Calculated properties

With RPBE, we obtain for ordered Cd0.5Hg0.5S0.875Se0.125 (Pm) ((001) in-plane biaxial strain of +1%, no out-of-plane cell relaxation) a calculated E_g^dir of 0.392 eV. Calculations on A15 Cr3Si with PBE yield a volume of 11.5 A^3/atom. Experiment gives it a volume of 11.81 Å³/atom (diffraction).